Computed values

hexagonal CdTe, (11-20)-oriented surface, thickness t = 6.9 Å by PBE+D3(BJ) (remark: doubtful: it includes the strain energy of another functional's geometry) → surface formation energy 0.36 J m⁻²
ordered InAs0.4Sb0.6 [R3m], (11-20)-oriented surface, thickness t = 6.7 Å by r²SCAN → average distance from each atom to its closest neighbor 2.734 Å, distance between the top and bottom atomic planes of the slab 5.246 Å, shortest interatomic distance d_min 2.617 Å
Fe4NiPd3B8 [Cm] by GGA-PBE → enthalpy of mixing ΔH_mix from the Pmn21 end members FeNiB2 and FePdB2 17.72 meV/atom
w-BN [P63mc], (11-20) surface, 8.9 Å film by GGA-PBE → surface formation energy 2.18 J m⁻²
ordered Ge0.5Sn0.5O2 [Cmmm], (010)-oriented surface, thickness t = 6.6 Å by HSE06@PBE → conduction band minimum below the vacuum level 6.36 eV
ordered Sb2Se0.5Te2.5 [P2/m], nanosheet, N = 3 layers by HSEsol → ionisation energy 5.05 eV
TiRuNiGa [P4mm], (110)-oriented surface, thickness t = 4.3 Å by GGA-PBE → work function Φ 4.54 eV
MgIn [P4/mmm] by GGA-PBEsol → density of states N(E) averaged over approximately EF ± 0.2 eV 0.414 states/eV per atom, average electron speed at the Fermi level 12.61 10⁵ m/s
TiTaSi2 [P-6m2] by PET-OMAD-S (machine-learned potential) → wavenumber of the lowest-lying optical phonon at the Brillouin zone centre (negative if imaginary) 145.4 cm-1
MnZnSe2 [P-3m1] by LDA → density of states N(E) averaged over approximately EF ± 0.2 eV 0.244 states/eV per atom, average electron speed at the Fermi level 3.140 10⁵ m/s, spin polarization near EF 4.72 %, highest spin magnetic moment among all atomic sites 4.527 Bohr magnetons
Au2AlSn [P-6m2], (11-20)-oriented surface, thickness t = 4.1 Å by SevenNet-0 (machine-learned potential) → surface formation energy 0.42 J m⁻²
α-Ge, (001)-oriented surface, 5.7-Å-thick slab passivated with hydrogen by LDA → E_surf with the bulk solid and H2 molecules as reference states 0.271 J m⁻²
RuRh [C2] by GGA-PBEsol → formation enthalpy 0.01 eV atom⁻¹
ordered Hf0.8Zr0.2N [Immm], (010)-oriented surface, thickness t = 4.5 Å by r²SCAN (remark: doubtful: it includes the strain energy of another functional's geometry) → surface formation energy 1.69 J m⁻²
Cs6OBr3Cl [R-3c] by GGA-PBE → calculated VBM–CBM gap 2.07 eV
ordered Sn0.5Ge0.2Si0.3 [R3m] by GFN1-xTB (tight binding) → elastic modulus C44 15.78 GPa, Poisson's ratio (Hill) 0.343, empirical Vickers hardness estimate 2.421 GPa
orthorhombic LiTiPO5 by optB86b-vdW+U → calculated largest energy gap near the Fermi level 4.002 eV, calculated highest occupied to lowest unoccupied eigenvalue gap 4.002 eV
ordered Ba0.5Ca0.5HfO3 [I-42m] by GGA-PBEsol → volume per atom 13.6 Å3/atom
ordered Mg0.5Cd0.5I2, neutral Mg on the Cd site (Mg_Cd) in a sheet, 36-atom simulation cell, with respect to the elemental phases by r²SCAN (remark: doubtful: it includes the strain energy of another functional's geometry) → energy of formation -1.55 eV
KTlCl2 [P-3m1], (10-10)-oriented surface, thickness t = 11.2 Å by PBE+D4 (remark: doubtful: it includes the strain energy of another functional's geometry) → surface formation energy 0.23 J m⁻²
NaBS2 [P21/c], neutral Na vacancy (V_Na), 32 atoms per supercell by GGA-PBEsol → mean radial shift ⟨Δr⟩ of the defect's first neighbours (negative if inward) 0.058 Å, largest displacement magnitude among host-lattice atoms 0.572 Å
theta-TaN, (11-20)-oriented surface, thickness t = 7.3 Å by GGA-PBE (remark: doubtful: it includes the strain energy of another functional's geometry) → surface formation energy 3.16 J m⁻²
GeSi6 [Cm], neutral Si vacancy (site 1 of 12), 42-atom cell by LDA (remark: doubtful) → net spin magnetization integrated over the cell 0.007 Bohr magnetons
epsilon-FeSi [P213], (001) surface, 6.7 Å film by r²SCAN (remark: doubtful) → average distance from each atom to its closest neighbor 2.280 Å, distance between the top and bottom atomic planes of the slab 5.172 Å, shortest interatomic distance d_min 2.263 Å
low cristobalite (SiO2), (001)-oriented surface, thickness t = 10.6 Å by GGA-PBE → average distance from each atom to its closest neighbor 1.600 Å, distance between the top and bottom atomic planes of the slab 9.931 Å, shortest interatomic distance d_min 1.527 Å
Ti4NbN5 [I4/m], (100)-oriented surface, thickness t = 6.8 Å by r²SCAN → work function Φ 2.92 eV
PdSeS [P21/c] by LAK (remark: doubtful: the gap is so narrow that the bands may be crossed or inverted) → calculated minimum direct energy gap 0.836 eV [experiment: PdSeS (alloy, Pbca): band gap = 0.65 eV]
ScAlIn2O6 [R3] by MACE-MPA-0+D3(BJ) (machine-learned potential) → volume per atom 11.4 Å3/atom
CuAl2S4, Zn substituting for Al (4-fold site) in a sheet, 1 in 8 by GGA-PBEsol (remark: doubtful) → work function Φ 6.65 eV
ordered HgTe0.25Se0.75 [P-43m] by Stillinger-Weber (force field) → volume per atom 29.5 Å3/atom
MnSe, (001) thin film, around 8 angstroms thick, outermost manganese swapped out for zinc by GGA-PBE → density of states N(E) averaged over approximately EF ± 0.2 eV 0.340 states/eV per atom, spin polarization near EF 41.03 %, highest spin magnetic moment among all atomic sites 4.566 Bohr magnetons
ordered Sn0.125Ge0.125Si0.75O2 [C2/m] by revPBE (remark: doubtful: it includes the strain energy of another functional's geometry) → enthalpy of mixing ΔH_mix from the C2/m end members GeSi3O8 and SnSi3O8 11.66 meV/atom